DFT results

Sn2GaAgBa (I-4m2) by r²SCAN -> volume 27.3 Å³ per atom
Ga2La6NF (Fm-3m) by r2SCAN+rVV10 -> volume 25.4 Å³ per atom
In2YCa (Fm-3m) by r²SCAN -> volume 27.3 Å³ per atom
RhFeMgO4 (P4_122) by r2SCAN+U -> volume 10.7 Å³ per atom
Mn3Am2Sb4S12 (C2/m) by r²SCAN -> volume 22.0 Å³ per atom
C16H16S2 (P2_1/c) by r2SCAN+rVV10 -> volume 9.8 Å³ per atom
Cu4PdSc5 (P4/mmm) by r²SCAN -> volume 17.1 Å³ per atom
HfCr2TlO8 (P2/c) by r2SCAN+U -> volume 17.1 Å³ per atom
C13H10ClNO3S (P-1) by r2SCAN+rVV10 -> volume 10.0 Å³ per atom
Ca8As5At (I-4) by r2SCAN+rVV10 -> volume 26.4 Å³ per atom
double perovskite TaScCa2O6 by r²SCAN -> volume 12.2 Å³ per atom
Rb2OHI (P2_1/m) by r2SCAN+rVV10 -> volume 28.8 Å³ per atom
C14H40N12O12Pt2 (P-1) by r2SCAN+rVV10 -> volume 8.3 Å³ per atom
GeNb3S6 (P6322) by r²SCAN -> volume 19.8 Å³ per atom [observed: GeNb3S6 (P63/mcm): volume = 19.47 Å³/atom (diffraction)]
NpPb2S4 (Pbam) by r2SCAN+rVV10 -> volume 26.4 Å³ per atom
SnK2As2O6 (P-3m1) by r²SCAN -> volume 15.7 Å³ per atom
Ca2Rb3H7 (I4/mmm) by r²SCAN -> volume 20.1 Å³ per atom
K2S2O5 (P2_1/m) by r²SCAN -> volume 17.6 Å³ per atom [observed: volume = 17.50 Å³/atom (diffraction)]
Cs2TcI5Cl (I4mm) by r2SCAN+rVV10 -> volume 39.6 Å³ per atom
InBa2 (I4/mmm) by r²SCAN -> volume 48.8 Å³ per atom
SnAcCsS3 (P2_1/m) by r2SCAN+rVV10 -> volume 35.5 Å³ per atom
PtCuO4 (P2_1/c) by r²SCAN -> volume 10.2 Å³ per atom
PdPtIn2 (P4/mmm) by r²SCAN -> volume 17.6 Å³ per atom
CsBe4B3O9 (Pnma) by r²SCAN -> volume 10.7 Å³ per atom